vdW-DF-cx run on rutile GeO2 in No. 136 finished: K0 = 229 GPa [measured: bulk modulus 265 GPa (rutile type, K' fixed at 4, high-pressure X-ray diffraction)]
r2SCAN+rVV10 run on PrB6 in Pm-3m finished: volume per atom = 10 Å³/atom [measured: volume 10.00 Å³/atom (diffraction)]
LDA run on hcp Mg in P63/mmc finished: shear modulus (isotropic average) = 19.9 GPa, E_iso = 51.2 GPa, Poisson coefficient ν in the isotropic approximation = 0.287, c11 = 67.0 GPa, c12 = 30.4 GPa, c13 = 23.5 GPa [measured: shear modulus 16.5 GPa (hcp), Young's modulus 44.7 GPa (hexagonal, 298 K), Poisson's ratio 0.29 (hcp, polycrystal), C11 59.7 GPa (hcp, single crystal, 298 K), C12 25.7 GPa (hexagonal, single crystal, 298 K), C13 21.4 GPa (single crystal, 298 K, adiabatic, ultrasonic pulse)]
r2SCAN+rVV10 run on greenockite (CdS) (remark: the highest polar mode's) finished: zone-center transverse-optic mode frequency ωTO = 237 1/cm [measured: zone-centre TO phonon 6.9 THz]
SCAN run on Bi4GeTe7 in No. 164 finished: formation enthalpy = -0.1 eV atom⁻¹ [measured: formation enthalpy -191 kJ/mol (quantitative DTA)]
RPBE run on KIO4 in No. 88 (remark: of the electrons alone, at long wavelengths) finished: refractive index = 1.54, birefringence = 0.0182 [measured: refractive index 1.6205 (tetragonal, at 589 nm)]
HSEsol run on Sr(N3)2 in Fddd finished: static dielectric constant = 6 [measured: static permittivity 8.3]
HSEsol run on Bi2ZnB2O7 in Pba2 finished: static dielectric constant = 19 [measured: static permittivity 18.5 (orthorhombic, single crystal, 298 K, component eps22, constant stress)]